Simulation summary

At the r2SCAN+rVV10 level, ZrTi (Pm-3m, No. 221) (spin-restricted) shows a mass density of 5.83 g/cm³, a cohesive energy E_c of 5.28 eV/atom and a density of states at the Fermi level of 2.051 per eV per atom. According to DFT-r2SCAN, LuGaGe2 (P4/mmm, No. 123) has an average energy of a set of vacancies of 0.30 eV. According to DFT-r2SCAN, Sc8As3Se4 (C2/m, No. 12) has a formation energy from the elements of -1.61 eV/atom. According to DFT-r2SCAN, LiCu7 (Fm-3m, No. 225) has a mass density of 8.17 g/cm³, an energy above the convex hull of competing phases of 8 meV/atom, a cohesive energy E_c of 3.61 eV/atom and a density of states at the Fermi level of 0.29 per eV per atom. At the DFT-r2SCAN level, the (110) surface of HfVW (Imma) shows an electron work function of 3.68 eV. According to r2SCAN+rVV10, KNd2CuS4 (Cmcm) has a smallest vertical gap to the next band up among states near the conduction band edge of 0.00 eV, an effective electron mass m_n* in the direction of lowest mass of 0.31 m0, an electron effective mass in the heaviest direction of 2.43 m0, an absolute CBM offset between spin channels of 0.00 eV, a CB to CB+1 separation ΔE at the CBM k-point of 0.17 eV and a smallest energy separation to the next band among states near the valence band maximum of 0.03 eV. According to the study of doping limits (r2SCAN+rVV10, against HSE06's band edges), Zr2(CN2)N2 (P-3m1, No. 164) has a p-type dopability limit above the valence band edge of 0.72 eV and an E_CBM − E_pin for n-type doping of -0.09 eV. At the r2SCAN+D4 level, PtB (R-3m) shows a mass density of 14.84 g/cm³, an energy above the convex hull of competing phases of 14 meV/atom and a density of states at the Fermi level of 0.17 per eV per atom. In experiments on PtB (P63/mmc), the density is 17.253 g/cm³ (X-ray). At the r2SCAN+rVV10 level, Sb5Se (Imm2, No. 44) shows a formation energy from the elements of 0.01 eV/atom. According to DFT-r2SCAN, TiMo3 (Immm, No. 71) has a formation energy from the elements of -0.13 eV/atom. According to r2SCAN+rVV10, Li7NbO6 (P1, No. 1) has a STH binding energy of 1.098 eV and a position of the hole polaron level relative to the valence band edge of 2.56 eV. At the DFT-HSE06 level, LiMgN (Pnma, No. 62) shows a calculated direct band gap of 3.48 eV. Measurements on LiMgN (alloy, Fm-3m) find a band gap of 3.3 eV. According to DFT-r2SCAN, the (11-2) CaAgZn surface (C2/m, No. 12) has a surface energy σ of 0.78 J/m^2. According to DFT-r2SCAN, Ca4RuO6 (R-3c, No. 167) has a formation energy from the elements of -2.68 eV/atom. At the r2SCAN, from the Fermi surface level, Fe2Ni5Ga (Cmmm, No. 65) shows a direction-averaged plasma frequency of 5.10 eV. According to DFT-HSE06, AgCdGaTe3 (C2221) has a calculated direct band gap of 1.29 eV. At the DFT-r2SCAN level, SrCu3Se3 (R-3, No. 148) shows a total magnetic moment per atom of 0.00 μB per atom. At the DFT-r2SCAN level, La8Zn7C8Sb (Cm, No. 8) shows a bulk modulus B_0 of 67 GPa. According to DFT-HSE06, Cu2ZnGeTeS3 (P1, No. 1) has a calculated band gap E_g of 1.52 eV. According to DFT-r2SCAN, La6Mg22Al (Fm-3m) has a mass density of 3.03 g/cm³, an energy above the convex hull of competing phases of 49 meV/atom, a cohesive energy E_c of 2.34 eV/atom and a density of states at the Fermi level of 0.84 per eV per atom. According to r2SCAN with the RPA's correction, Pd2Au (I4/mmm, No. 139) has a mean energy of a vacancy set including the random-phase approximation correction of 1.50 eV. According to r2SCAN, from the elastic constants, MoCr47C48 (P-62m, No. 189) has a polycrystalline P-wave velocity V_P of 10.36 km s⁻¹, a S-wave velocity V_S of the polycrystalline aggregate of 6.26 km s⁻¹ and a θ_D from the elastic constants C_ij of 1016 K. At the DFT-r2SCAN level, Ni13Pd2 (P-1, No. 2) shows a formation energy from the elements of 0.10 eV/atom. According to DFT-r2SCAN, Sr2PbN2 (P42/mbc) has a total magnetic moment per atom of 0.00 μB per atom. According to DFT-r2SCAN, HgCd2O3 (R-3m, No. 166) has a calculated direct band gap of 0.63 eV. At the r2SCAN+rVV10 level, CuIn3As2Se2 (P-4m2, No. 115) shows an elongation of the Wulff shape of 1, a Wulff shape flatness of 1.75, a surface area fraction of the dominant form on the equilibrium crystal shape of 41 %, a mean surface energy of the equilibrium morphology of 0.56 J/m^2, an E_f of a 5 nm nanoparticle of -0.312 eV/atom and a sphericity Ψ of the equilibrium particle shape of 0.87. According to DFT-r2SCAN, the (10-1) surface of La7LuTa8O8N16 (Cm) has a surface energy σ of 1.52 J/m^2. At the r2SCAN+U level, Cs3SrCu4(SO4)8 (P1, No. 1) shows a formation energy from the elements of -1.57 eV/atom. According to r2SCAN0, FeSi15(CN2)8N16 (P1, No. 1) has an atomic volume of 13.0 A^3/atom. At the DFT-r2SCAN level, a neutral Fe vacancy in FePt4 (I4/m) shows a M_tot(with vacancy) − M_tot(pristine) of -2.82 μB. According to DFT-r2SCAN, the (010) surface of Nb4O5 (Cmmm) has an electron work function of 3.00 eV. At the DFT-r2SCAN level, Ti2V2Ru (I4/mmm) shows a formation energy from the elements of -0.36 eV/atom.